Within r2SCAN+rVV10, AgSbTe2 [R3m] is found to have a mean atomic volume of 31.4 Å³ per atom. As measured, AgSbTe2 (P4/mmm) has a volume of 27.91 Å³/atom (293 K, diffraction).

Within r2SCAN+U, Ca4Fe14O25 [R32] is found to have a mean atomic volume of 11.6 Å³ per atom.

Th5Si4 [Pnma] was studied in DFT-r2SCAN, where its mean atomic volume equals 25.9 Å³ per atom.

Ti7O13 [C2/m] was studied in DFT-r2SCAN, where its mean atomic volume equals 11.1 Å³ per atom. Experimentally, Ti7O13 (P-1) has a volume of 10.52 Å³/atom (diffraction).

Within DFT-r2SCAN, CaNi2Ga2 [I4/mmm] is found to have a mean atomic volume of 16.6 Å³ per atom.

Within DFT-r2SCAN, Ta3Ru12Ga10Ge [Amm2] is found to have a mean atomic volume of 14.1 Å³ per atom.

Within DFT-r2SCAN, Mg2TiO3 [P-6m2] is found to have a mean atomic volume of 9.4 Å³ per atom.

GaHf2NTe2 [P-3m1] was studied in DFT-r2SCAN, where its mean atomic volume equals 21.6 Å³ per atom.

Within DFT-r2SCAN, Mg6ScHf5N12 [F222] is found to have a mean atomic volume of 11.1 Å³ per atom.

Within r2SCAN+U, Ba16Y7CuMo8O48 [I4mm] is found to have a mean atomic volume of 14.8 Å³ per atom.

Within B3LYP, Sr2HgTiV2O10 [P-1] is found to have a mean atomic volume of 14.7 Å³ per atom.

Within DFT-r2SCAN, NaLiLa4Co2O12 [P2_1/c] is found to have a mean atomic volume of 11.8 Å³ per atom.

Zr6In2N [Fm-3m] was studied in DFT-r2SCAN, where its mean atomic volume equals 20.3 Å³ per atom.

Sr2CuAsTe [P63/mmc] was studied in DFT-r2SCAN, where its mean atomic volume equals 27.8 Å³ per atom.

CuHgBe2InTe5 [C2] was studied in DFT-HSE06, where its mean atomic volume equals 27.8 Å³ per atom.

Within DFT-r2SCAN, Pt3Ge [Cmcm] is found to have a mean atomic volume of 16.3 Å³ per atom.

Within r2SCAN+rVV10, Cs8(SH)4(SeH)3F [Pm] is found to have a mean atomic volume of 27.0 Å³ per atom.

Within r2SCAN+rVV10, RaTi3Bi5 [P6/mmm] is found to have a mean atomic volume of 28.9 Å³ per atom.

B3AsO6 [Pa-3] was studied in DFT-r2SCAN, where its mean atomic volume equals 16.8 Å³ per atom.

Within DFT-r2SCAN, MgGa2Te4 [R3] is found to have a mean atomic volume of 34.7 Å³ per atom.

Within DFT-r2SCAN, CuZn6Be8InS16 [R3m] is found to have a mean atomic volume of 17.2 Å³ per atom.

Within DFT-r2SCAN, Mg2TiO4 [Pnma] is found to have a mean atomic volume of 11.2 Å³ per atom.

K3Hf4Ta2N9 [C2/m] was studied in DFT-r2SCAN, where its mean atomic volume equals 13.4 Å³ per atom.

MnAlSi [Fdd2] was studied in DFT-r2SCAN, where its mean atomic volume equals 11.9 Å³ per atom.

Within r2SCAN+D4, BiSbO3 [Pnma] is found to have a mean atomic volume of 17.3 Å³ per atom.

Within r2SCAN+rVV10, GdAg14Cd6InSn6Te14Se14 [C2] is found to have a mean atomic volume of 30.0 Å³ per atom.

Within DFT-r2SCAN, Bi2Hf24Zr11Ge11O96 [C2] is found to have a mean atomic volume of 11.0 Å³ per atom.

AgNb2O6 [Pbcn] was studied in DFT-r2SCAN, where its mean atomic volume equals 12.4 Å³ per atom.

Gd8Ti7O24 [P-1] was studied in DFT-r2SCAN, where its mean atomic volume equals 11.9 Å³ per atom.

Within DFT-r2SCAN, Zn4Ti3Ge3O16 [P-1] is found to have a mean atomic volume of 10.9 Å³ per atom.

Within r2SCAN+rVV10, TlAgMg3Te5 [P1] is found to have a mean atomic volume of 33.9 Å³ per atom.

Within r2SCAN+rVV10, MgHgSn2As4 [I-4] is found to have a mean atomic volume of 27.7 Å³ per atom.